RbPb2P5O15 (Pc): theory against experiment

Volume. Calculations give 14.33 Å³/atom with r²SCAN. In the lab it is 14.37 Å³/atom (296 K, diffraction).